| Compound | Symmetry | System | measured | Method | Remark | Volume per atom [Å3/atom] |
|---|---|---|---|---|---|---|
| CrPdCuAs | #141 | - | - | PBE | - | 14.6 |
| GaAlN2 | Pmc21 | - | - | r2SCAN | - | 10.9 |
| AgOsCa2O6 | #225 | - | - | PBE | - | 13.9 |
| MgAl | Imma | - | - | EAM (force field) | - | 19.2 |
| BaBiO2I | Cmcm | - | volume = 24.69 Å³/atom (diffraction) | PBE+D4 | - | 25.7 |
| V | Im-3m | +1% biaxial strain in the (110) plane | unstrained V (Im-3m): volume = 13.88 Å³/atom (diffraction) | r2SCAN | - | 13.4 |
| SrCaMn2Bi4 | #99 | -2.4% strain applied along the [100] axis | - | PBE | not the ground state | 28.7 |
| InGaAsSb | #160 | - | - | LAK | - | 30.4 |
| TaGeSi | I4mm | -2% uniaxial strain along [110] | - | PET-OMat-S (machine-learned potential) | - | 15.4 |
| gamma-titanium monohydride | #131 | under biaxial strain of -2.4% in the (001) plane | - | WC | - | 9.4 |
| α-Ti | P63/mmc | - | volume = 17.66 Å³/atom (diffraction) | PBE | - | 17.4 |
| Ag12Sn3Sb | #25 | +0.5% strain applied along the [100] axis | - | PET-OMat-S (machine-learned potential) | - | 19.6 |